Simulation summary

ZnAl2Se4 [I-4] was studied in evGW0, where its computed band gap equals 4.0 eV. In experiments on ZnAl2Se4 (I-4), the band gap is 3.52 eV (13 K, optical energy gap).
Within r2SCAN meta-GGA, TmTaGe [P4/nmm] (remark: 4f levels left out) is found to have a computed band gap of 0.0 eV.
tetragonal ordered CdTe₀.₅Se₀.₅ [P-4m2] was studied in HSE06 hybrid DFT, where its computed band gap equals 1.3 eV.
orthorhombic Ca₄Pd₃Cu [Pmm2] was studied in revTPSS, where its computed band gap equals 0.0 eV.
Within G0W0 with spin-orbit coupling, orthorhombic ZrSnO₄ [Cmmm] is found to have a computed band gap of 4.5 eV.
Within r2SCAN meta-GGA, trigonal NiAgSn₂ [P-3m1] is found to have a computed band gap of 0.0 eV.
trigonal MoNiP₈ [P-31c] was studied in r2SCAN meta-GGA, where its computed band gap equals 0.0 eV.
Within HSE06 hybrid DFT, triclinic Sc₇W₁₂ReO₄₈ [P1] is found to have a computed band gap of 1.1 eV.
Wadsley–Roth Nb₉VO₂₅ was studied in HSE06 hybrid DFT, where its computed band gap equals 3.5 eV.
Within G0W0 with spin-orbit coupling, TlBF4 [Pnma] is found to have a computed band gap of 9.0 eV.
rhombohedral ZnHfO₃ [R3c] was studied in HSE06 hybrid DFT, where its computed band gap equals 5.3 eV.
orthorhombic Ti₅B₆ [Cmmm] was studied in r2SCAN meta-GGA, where its computed band gap equals 0.0 eV.
Within HSE06 hybrid DFT, Ag16Mg7HgGe8O32 [I-4] is found to have a computed band gap of 1.7 eV.
trigonal Al₂CS [P-3m1] was studied in HSE06 hybrid DFT, where its computed band gap equals 3.5 eV.
Within HSE06 hybrid DFT, tetragonal ZnIn₂O₄ [P4₁22] is found to have a computed band gap of 2.3 eV.
orthorhombic Co₂SiO₄ [Imma] was studied in r2SCAN+U, where its computed band gap equals 2.7 eV.